Calculated properties

With r²SCAN0, we obtain for CsScSe2O6 (space group Pnma, no. 62) a computed band gap of 6.96 eV. As measured, it has an optical gap of 5.2 eV (298 K, UV-vis diffuse reflectance).
With CAM-B3LYP, we obtain for K3Ta2AsS11 (space group Cc) (on the r2SCAN structure) a computed band gap of 5.60 eV. When it is measured, the optical gap is 2.21 eV (powder, electronic absorption spectroscopy).
With B3LYP, we obtain for FeCaSi2O6 hedenbergite a computed band gap of 3.84 eV.
Calculations on cubic BaSnO3 (space group Pm-3m) (on the r2SCAN structure) with r²SCAN0 yield a computed band gap of 3.74 eV. In the lab, it shows a band gap of 3.1 eV (perovskite).
Calculations on Ru2Si3 (space group Pbcn) with hybrid DFT (HSE06) yield a computed band gap of 1.09 eV. Experimentally, it has a band gap of 0.7 eV (orthorhombic, bulk sample, from intrinsic conduction, high-temperature resistivity).
Calculations on KInTe2O6 (space group Pnma, no. 62) (with r2SCAN cell and atomic positions) with hybrid DFT (HSE06) yield a computed band gap of 4.11 eV.
With CAM-B3LYP, we obtain for WCaSr2O6 (space group P21/c, no. 14) (with r2SCAN cell and atomic positions) a computed band gap of 7.79 eV. Measurements on it find an optical gap of 3.6 eV (at room temperature, from the onset of optical absorption).
Calculations on FeLa4Sb2Se10 (space group Pbcm, no. 57) with DFT-PBEsol yield a computed band gap of 0.18 eV.
Calculations on Si2ON2 (space group Cmc21, no. 36) with SCAN yield a computed band gap of 5.62 eV.
With r²SCANh, we obtain for phenakite (Be2SiO4) a computed band gap of 7.68 eV. Experimentally, it has a band gap of 8.5 eV (single crystal, 300 K, estimate from VUV reflection and luminescence excitation spectra).
With hybrid DFT (HSE06), we obtain for ICl (space group P21/c, no. 14) (remark: it relaxed far from the starting structure) a computed band gap of 3.07 eV.
With hybrid DFT (HSE06), we obtain for orthorhombic perovskite ZrBaS3 (lattice parameters and atomic positions from r2SCAN+rVV10) a computed band gap of 1.81 eV. Measurements on ZrBaS3 (Pnma) find a band gap of 1.81 eV (distorted perovskite, ceramic, 300 K, photoluminescence).
With HSE06+D3, we obtain for Cd2SnO4 (space group Pbam) a computed band gap of 2.20 eV.
Calculations on ilmenite TiCoO3 (r2SCAN+U relaxed structure) with r²SCAN0 yield a computed band gap of 4.83 eV. Experiment gives TiCoO3 (R-3) a band gap of 2.36 eV (powder, UV-vis absorption).
With r²SCANh, we obtain for alpha-BeH2 (space group Ibam, no. 72) a computed band gap of 6.72 eV.
Calculations on SbTeI (space group C2/m, no. 12) with DFT (LDA) yield a computed band gap of 0.58 eV. Experiment gives SbTeI (phase not stated) an optical gap of 1.25 eV (along c, E parallel to c).
With PBE0, we obtain for zinc-blende CuCl a computed band gap of 3.07 eV. As measured, CuCl (F-43m) has a band gap of 3.3 eV (approximate).
With G0W0 from PBE, we obtain for WNa3O4Cl (space group P4/nmm, no. 129) (with r2SCAN cell and atomic positions) a computed band gap of 7.38 eV.
Calculations on zinc-blende GaAs (with r2SCAN cell and atomic positions) with evGW0 yield a computed band gap of 1.54 eV. Experiment gives GaAs (F-43m) a band gap of 1.4 eV (zincblende).
With DFT-PBEsol, we obtain for YLiF4 (space group I41/a, no. 88) a computed band gap of 7.99 eV. In experiments on it, the band gap is 10.3 eV (scheelite, single crystal).
With GLLB-SC, we obtain for BiCdO2Cl (space group P21/m) (on the r2SCAN+rVV10 structure) a computed band gap of 4.80 eV.
With r²SCAN0, we obtain for NaAsS2 (space group P21/c, no. 14) a computed band gap of 2.89 eV. Experimentally, NaAsS2 (P21/c) has a band gap of 2.23 eV.
Calculations on 2H-AlN with rev-vdW-DF2 yield a computed band gap of 4.18 eV. In experiments on AlN (P63mc), the band gap is 6.2 eV (wurtzite, 300 K, direct).
With HSE06, corrected for spin-orbit coupling, we obtain for langbeinite Tl2Cd2S3O12 a computed band gap of 5.78 eV.